Simulation summary

[SevenNet-l3i5 (machine-learned potential)] AlGa2P3 in I-4m2: mean atomic volume = 21 Å³/atom
[r2SCAN] monoclinic HfWO5 in Pm: mean atomic volume = 14 Å³/atom
[PBEsol] tetragonal PbSn4S5 in I4/mmm, (001)-plane biaxial strain: -1.5%: mean atomic volume = 23 Å³/atom
[r2SCAN] monoclinic In4GaScN6 in Cm: mean atomic volume = 15 Å³/atom
[revPBE] tetragonal BaSrTi2O6 in P4/mmm, (100)-plane biaxial strain: -2.4%: mean atomic volume = 12 Å³/atom
[RPBE] alpha-Al2O3: mean atomic volume = 9 Å³/atom; vs experimental value: volume = 8.50 Å³/atom (diffraction)
[PBE] zinc-blende ZnTe, (001)-plane biaxial strain: +0.75%: mean atomic volume = 30 Å³/atom; vs experimental value: unstrained ZnTe (F-43m): volume = 28.22 Å³/atom (diffraction)
[PBE] Fe2Ni2N in P4/mmm, +1.2% biaxial strain in the (001) plane: mean atomic volume = 11 Å³/atom
[PBE+D4] cubic perovskite CsCaF3 in Pm-3m: mean atomic volume = 19 Å³/atom
[PBE+D3(BJ)] hexagonal AgAlO2 in P63/mmc, (0001)-plane biaxial strain: +1%: mean atomic volume = 11 Å³/atom; vs experimental value: unstrained AgAlO2 (P63/mmc): volume = 11.09 Å³/atom (diffraction)
[r2SCAN] cubic BaCa3 in Fm-3m: mean atomic volume = 47 Å³/atom
[CHGNet 0.3.0 (machine-learned potential)] tetragonal Ag2InNbO5 in P4mm: mean atomic volume = 15 Å³/atom
[PBE] fergusonite YTaO4 in C2/c: mean atomic volume = 13 Å³/atom; vs experimental value: YTaO4 (P2/c): volume = 12.22 Å³/atom (diffraction)
[r²SCAN+rVV10] ZrCo6Ge6 in P6/mmm, +2% biaxial strain in the (0001) plane: mean atomic volume = 13 Å³/atom; vs experimental value: unstrained ZrCo6Ge6 (P6/mmm): volume = 13.32 Å³/atom (diffraction)
[PET-OMat-S (machine-learned potential)] orthorhombic CaMgB8 in Pmn21, (001)-plane biaxial strain: -0.5%: mean atomic volume = 9 Å³/atom
[PBEsol] monoclinic In5P3As2 in Cm, -1.2% uniaxial deformation along [010]: mean atomic volume = 26 Å³/atom